DFT results

Compound  Space group  Case  Functional  Remark  Result  measured
GeAsSe  -  freestanding sheet, uniaxial strain of -1% in the sheet plane, transverse to the shortest primitive vector  SevenNet-l3i5 (machine-learned potential)  -  lowest optical phonon frequency at Γ (imaginary shown as negative) 21.31 1/cm  -
Pd3V  I4/mmm  -  LAK  -  electronic density of states near the Fermi level (within about 0.2 eV) 0.778 states/eV per atom; degree of spin polarisation around E_F 42.92 %; maximum atom-resolved spin moment 1.662 μ_B  -
CsPbF3  I4/mcm  -  PBEsol  doubtful: it includes the strain energy of another functional's geometry  ΔE relative to Pm-3m -6.64 meV per atom  -
AuCrS2  R-3m  -  HSE06  not the ground state  maximum atom-resolved spin moment 2.836 μ_B  -
lithium metasilicate  Cmc2_1  -1.2% isotropic strain within the (001) plane  r2SCAN  -  hole effective mass (harmonic mean over directions) 2.529 mₑ; strain-induced change in total energy 1.895 meV per atom; average in-plane stress (tensile positive) -2.101 GPa  -
arsenic pentafluoride  I4/m  at a pressure of 2 GPa  LDA  -  volume 10.7 A^3/atom  AsF5 (P63/mmc) at ambient pressure: volume 15.42 Å³/atom (diffraction)
L12 CuAu3  -  +1% strain applied along the [001] axis  r2SCAN  -  average electron speed at the Fermi level 8.983 10⁵ m/s; strain-induced change in total energy 0.294 meV per atom; stress along the uniaxial loading direction (positive for tension) 0.647 GPa  -
TiHfI8  P2  +1% strain applied along the [100] axis  PBE+D3(BJ)  -  volume 38.2 A^3/atom  -
Zn3MgO4  P3m1  +1.6% isotropic strain within the (0001) plane  PBEsol  -  computed energy gap 1.11 eV  Mg0.25Zn0.75O (alloy, wurtzite, P63mc): band gap 3.8 eV (film, 300 K, optical absorption)
rock-salt hafnium monocarbide  -  -1% isotropic strain within the (001) plane  PW91  -  volume 12.4 A^3/atom  -
Al4ScInN6  P3m1  -  PBEsol  -  hole effective mass (harmonic mean over directions) 0.800 mₑ  -
K2ClBr  R-3m  +2.25% biaxial strain in the (0001) plane, other dimensions held  HSE06@PBE  -  computed energy gap 5.71 eV  -
Pd3AgSn  R3m  -  PET-OMat-S (machine-learned potential)  -  bulk modulus B 100 GPa  -
fcc copper  -  -  PBE  -  density 8.811 g/cc; average nearest-neighbor distance 2.568 angstrom; length of lattice vector a 3.632 angstrom; ⟨d_NN⟩ (Cu site, 12-fold coordination) 2.568 angstrom  density 8.96 g/cm³ (at STP), a = 3.615 Å (291 K, X-ray diffraction)
In2Te3  -  sheet  PBE  -  work function φ 5.40 eV  -
AlGa3P4  Amm2  -  PBEsol  -  computed energy gap 1.44 eV  -
Mn3Ti5Li4O16  Cm  -  PBE+U  -  maximum atom-resolved spin moment 4.540 μ_B  -
Mg6Se5Te  P3m1  -  r2SCAN  without LO-TO splitting  maximum zone-center phonon frequency (no LO-TO splitting) 330 1/cm  -
V2Ta2Se3STe4  -  freestanding sheet  PBE  -  work function φ 5.04 eV  -
YRh2  Fd-3m  -  rev-vdW-DF2  doubtful: the k-mesh, or the interpolation on it, may be too coarse  electronic density of states near the Fermi level (within about 0.2 eV) 0.548 states/eV per atom  -
PdCoNi  I4mm  -  PBE  -  magnetic moment 0.94 μB/atom  -
α-tungsten disilicide  -  -1% strain applied along the [001] axis  PBEsol  -  mean strain normal to the load axis 0.179 %  -
α-quartz-type aluminium phosphate  -  -  r2SCAN  -  effective mass of electrons 0.51 mₑ  -
CdPbSSe  R3m  uniaxially strained by +2% along [0001], zero transverse strain  revTPSS  -  strain-induced change in total energy 2.596 meV per atom; stress along the uniaxial loading direction (positive for tension) 1.710 GPa  -
AlInN2  P3m1  +3% isotropic strain within the (0001) plane  PBEsol  -  volume 13.4 A^3/atom  -
VAgCsF6  Imma  -  r2SCAN  -  magnetic moment 0.11 μB/atom  -
Fe2Sb  P4/nmm  -  PBEsol  -  electronic density of states near the Fermi level (within about 0.2 eV) 0.935 states/eV per atom; degree of spin polarisation around E_F -31.90 %; maximum atom-resolved spin moment 2.358 μ_B  -
K6Si2O7  P21/c  +2.4% uniaxial strain along [010], other dimensions held  r2SCAN  doubtful  hole effective mass (harmonic mean over directions) 8.986 mₑ  -
Ba3SnTi2O9  P4/mmm  -1.6% uniaxial strain along [001]  PBE  -  strain-induced change in total energy 2.650 meV per atom; stress along the uniaxial loading direction (positive for tension) -3.806 GPa  -
wurtzite gallium(III) nitride  P6_3mc  -  LDA  -  ΔH_f -0.79 eV/atom  formation enthalpy -160 kJ/mol
Ba2InSbSe5  Cmc21  -  LDA  -  computed smallest direct gap 1.097 eV  -
technetium dioxide  P2_1/c  -  PBEsol  -  min. NN distance for Tc 1.922 angstrom  -